the tetragonal AlGaAs₂ (001) [zincblende (100)]/tetragonal zinc gallium selenide (100) interface was studied in r²SCAN+rVV10, where its work of separation equals 0.648 J/m², its minimum distance across the interface d_min equals 2.51 Å and its potential step due to the interface dipole equals -0.236 eV.
Within r²SCAN+rVV10 with HSE06 band edges, zirconium silicon selenide/1L molybdenum disulfide (remark: this method failed a lab check: a barrier's change between two contacts, against spectra) is found to have a Schottky barrier to the conduction band of 0.804 eV and a Schottky barrier to the valence band of 1.27 eV.
the body-centered cubic vanadium (100)/hexagonal aluminum nitride (10-10) interface was studied in r²SCAN+rVV10, where its minimum distance across the interface d_min equals 2.04 Å and its potential step due to the interface dipole equals 0.824 eV.
Within r²SCAN+rVV10, the rhombohedral molybdenum disulfide (0001)/cubic germanium (111) interface is found to have a work of separation of 0.462 J/m², a minimum distance across the interface d_min of 2.75 Å and a potential step due to the interface dipole of 0.218 eV.
Within r²SCAN+rVV10, Au(001) on YF3(001) (β-YF3 structure) (remark: this method failed a lab check: a work of adhesion's change between two substrates) is found to have a work of separation of 0.570 J/m², a min(W_sep, 2γ_metal) of 0.568 J/m² and an equilibrium contact angle of 126 degrees.
Within r²SCAN with HSE06 band edges, a BiZr electrode on a-Al₂O₃ (remark: a learned potential made the glass; doubtful) is found to have a Schottky barrier to the valence band of 4.33 eV.
Within HSE06 + SOC, an InGaAs (In fraction 0.5)/In₀.₁₈₇₅Al₀.₅₆₂₅Ga₀.₂₅As heterostructure grown on In₀.₂₅Al₀.₇₅As(001) is found to have a conduction band offset of In₀.₁₈₇₅Al₀.₅₆₂₅Ga₀.₂₅As with respect to In₀.₅Ga₀.₅As of 0.659 eV, a valence band offset of In₀.₅Ga₀.₅As with respect to In₀.₁₈₇₅Al₀.₅₆₂₅Ga₀.₂₅As of 0.368 eV, a calculated band gap of In₀.₅Ga₀.₅As of 0.727 eV and a calculated band gap of In₀.₁₈₇₅Al₀.₅₆₂₅Ga₀.₂₅As of 1.75 eV.
Within r²SCAN+rVV10, the tetragonal barium triselenide (001)/kesterite-type CZTS (001) interface is found to have a minimum distance across the interface d_min of 2.31 Å.
P63/mmc MoSe2(0001) on P-3m1 Ge2Sb2Te5(0001) was studied in r²SCAN+rVV10 with HSE06 band edges, where its valence band offset of MoSe₂ with respect to Ge₂Sb₂Te₅ equals -0.528 eV and its conduction band offset of MoSe₂ with respect to Ge₂Sb₂Te₅ equals 0.540 eV.
wurtzstannite copper cadmium germanium sulfide was studied in r²SCAN+rVV10, where its V/N equals 19.5 Å³/atom. Experiment gives it a volume of 19.85 Å³/atom (diffraction).
the tetragonal titanium aluminide (101)/α-Zn₂SiO₄ (21-31) interface was studied in r²SCAN+rVV10, where its minimum distance across the interface d_min equals 1.94 Å and its potential step due to the interface dipole equals 0.135 eV.
Within HSE06 + SOC, a GaAsSb (Sb fraction 0.625)/InAlAs (In fraction 0.4375) heterostructure grown on InP(001) is found to have a conduction band offset of In₀.₄₃₇₅Al₀.₅₆₂₅As with respect to GaAs₀.₃₇₅Sb₀.₆₂₅ of 0.0557 eV, a valence band offset of GaAs₀.₃₇₅Sb₀.₆₂₅ with respect to In₀.₄₃₇₅Al₀.₅₆₂₅As of 0.824 eV, a calculated band gap of GaAs₀.₃₇₅Sb₀.₆₂₅ of 0.648 eV and a calculated band gap of In₀.₄₃₇₅Al₀.₅₆₂₅As of 1.53 eV.